Computed values

fcc copper, -0.75% (001) biaxial strain; DFT (PBEsol); volume: 11 Å³/atom; vs experiment: unstrained Cu (Fm-3m): volume 11.49 Å³/atom (180 K, diffraction)
low-temperature LaIr2Si2; DFT (PBEsol); phonon-limited resistivity at 300 K: 22 μΩ cm
LiPN2 [I-42d, no. 122], pressure: 5 GPa; DFT (r2SCAN); volume: 9 Å³/atom; vs experiment: LiPN2 (I-42d) at ambient pressure: volume 9.31 Å³/atom (diffraction)
cesium auride [Pm-3m, no. 221], +1.6% (110) biaxial strain; HSE06@PBE; computed band gap: 1.0 eV; vs experiment: unstrained CsAu (Pm-3m): optical gap 2.6 eV (optical absorption)